DFT results

1. AuHf₂ (I4/mmm): PBEsol resistivity from phonons at 300 K (in the basal plane) 27.29 μΩ cm, resistivity from phonons at 300 K (along c) 27.80 μΩ cm, electron-phonon coupling constant λ 0.323, electrons' mean free path at 300 K 8.411 nm
2. magnesite (MgCO3) (R-3c), +0.5% biaxial strain in the (0001) plane: PBEsol volume 9.3 Å³ per atom [experiment: unstrained MgCO3 (R-3c): volume 9.32 Å³/atom (diffraction)]